DFT results

Calculations on an atomically thin sheet of copper(II) chloride (in-plane strain: +0.5%, biaxial) with CHGNet 0.3.0 (machine-learned potential) yield a ΔE vs. the undeformed cell of 0.202 meV per atom and a mean normal membrane stress (tension positive) of 0.167 N/m. Calculations on Ag4SrAsSb (space group R3m) (uniaxial strain ε = -1.6% along [0001]) with DFT (PBEsol) yield a density of states within about 0.2 eV of the Fermi energy of 0.145 states/eV per atom, a ΔE vs. the undeformed cell of 1.287 meV per atom and a σ (uniaxial, tension positive) of -1.187 GPa. Calculations on alpha-tungsten trioxide (space group P4/nmm) ((001)-plane biaxial strain: -3%) with r2SCAN meta-GGA yield an atomic volume of 13.7 Å3/atom. Experimentally, unstrained WO3 (P4/nmm) has a volume of 13.83 Å³/atom (diffraction). Calculations on AlIn2GaSe6 (space group R3) with r2SCAN meta-GGA (remark: doubtful: the gap is so narrow that the bands may be crossed or inverted) yield a calculated band gap of 0.13 eV. With DFT (PBE), we obtain for Pb2FeTi4 (space group I4/mcm) a formation energy of -0.15 eV/atom. With DFT (PBE), we obtain for Ni3PtSiGe3 (space group Pm) ((001)-plane biaxial strain: -1.6%) a density of states within about 0.2 eV of the Fermi energy of 0.335 states/eV per atom. Calculations on C2Si5 (space group Imma) with PET-OMat-S (machine-learned potential) yield a formation energy of 0.32 eV/atom. Calculations on PtCrK4F12 (space group R-3m) with PBE+U yield a maximum local spin moment of 1.767 μB. Calculations on Zr10Al3Sb3 (space group P-62m) (+1.2% biaxial strain in the (0001) plane) with AM05 yield a density of states within about 0.4 eV of the Fermi energy of 0.646 states/eV per atom. Calculations on Sb2FeGaO6 (space group R3) ((0001)-plane biaxial strain: -3%) with r2SCAN meta-GGA yield a maximum local spin moment of 4.061 μB. With DFT (PBEsol), we obtain for Sc7GaN8 (space group R-3m) (remark: doubtful: it includes the strain energy of another functional's geometry) a formation energy of -2.12 eV/atom. With DFT (PBEsol), we obtain for CdTe (space group P6422) (remark: doubtful) an atomic volume of 30.4 Å3/atom. When CdTe (F-43m) is measured, the volume is 34.01 Å³/atom (diffraction). With PET-OMAD-S (machine-learned potential), we obtain for Cd7S5Se2 (space group I-4m2) a lowest zone-centre optic mode frequency (negative when imaginary) of 28.64 cm⁻¹. Calculations on 3R beta-CuCNS with DFT (PBEsol) yield a formation energy of 0.14 eV/atom. Calculations on MgCdZn2O4 (space group P3m1) with WC yield an electron effective mass of 0.14 m₀. With PET-OMat-S (machine-learned potential), we obtain for SnSrAg2S4 (space group C2/m) a lowest zone-centre optic mode frequency (negative when imaginary) of 45.82 cm⁻¹. With PBE+D3(BJ), we obtain for WVS4 (space group P-6m2) a crystal density of 5.937 g/cm³, an avg. NN distance rNN of 2.373 Å, a lattice parameter a of 3.146 Å, a lattice constant c of 11.84 Å and an average of the 6 shortest interatomic distances from the V site of 2.342 Å. With PBE+D3(BJ), we obtain for CuAlAsBr (space group R3m) a lattice parameter a of 3.751 Å, a lattice constant c of 20.50 Å, a crystal density of 4.892 g/cm³ and an avg. NN distance rNN of 2.457 Å. With PBE+D3(BJ), we obtain for ZnCdMgSe3 (space group P3m1) (remark: doubtful: it includes the strain energy of another functional's geometry) a formation energy of -0.79 eV/atom. With PBE+D3(BJ), we obtain for tritellurium dichloride (space group P21/c) an atomic volume of 30.0 Å3/atom. As measured, it has a volume of 30.26 Å³/atom (diffraction). With MACE-MPA-0 (machine-learned potential), we obtain for Ti3NbSi8 (space group Pmm2) a formation energy of -0.54 eV/atom. With optB88-vdW, we obtain for NiRu3GeSi3 (space group Pm) (cell parameters taken from Pt3NiGeSi3) a density of states within about 0.2 eV of the Fermi energy of 0.799 states/eV per atom. Calculations on Al4SbAs3 (space group P-43m) with PW91 (remark: without LO-TO splitting) yield a highest phonon wavenumber at q = 0 (without LO–TO splitting) of 377 cm⁻¹. With r2SCAN meta-GGA, we obtain for cubic ScPb2TaO6 (space group Fm-3m) an atomic volume of 13.5 Å3/atom. With GW (G₀W₀@PBEsol), we obtain for ZnMgO2 (space group R-3m) a calculated smallest direct gap of 4.962 eV. Experimentally, ZnMgO2 (alloy, P63mc) has a band gap of 4.5 eV (film). Calculations on Bi2Fe2LiNa (space group P4mm) with DFT (PBEsol) yield a total magnetic moment per atom of 0.83 μB per atom. Calculations on SnTiS4 (space group Imma) with DFT (PBE) yield a lattice parameter a of 6.980 Å, a b of 7.435 Å, a lattice constant c of 10.38 Å, a crystal density of 3.633 g/cm³, an avg. NN distance rNN of 2.482 Å and a shortest Ti–neighbor distance in the first coordination shell of 2.442 Å. Calculations on rhombohedral lanthanum aluminate with LDA (VWN) yield a calculated smallest direct gap of 3.996 eV. Experiment gives it a band gap of 5.6 eV (perovskite). With r2SCAN meta-GGA, we obtain for lithium iodide (space group Fm-3m) (P = 1 GPa) an atomic volume of 26.3 Å3/atom. Measurements on LiI (Fm-3m) at ambient pressure find a volume of 27.00 Å³/atom (diffraction). Calculations on MoWN2 (space group P63/mmc) with DFT (PBEsol) yield a density of states within about 0.2 eV of the Fermi energy of 0.335 states/eV per atom. Calculations on Pb2FeTaO6 (space group Pmm2) (at 1.5 GPa) with DFT (PBE) yield an atomic volume of 13.1 Å3/atom. Calculations on Fe2BaP2O8 (space group P-1) with PBE+U yield a total magnetic moment per atom of 0.00 μB per atom.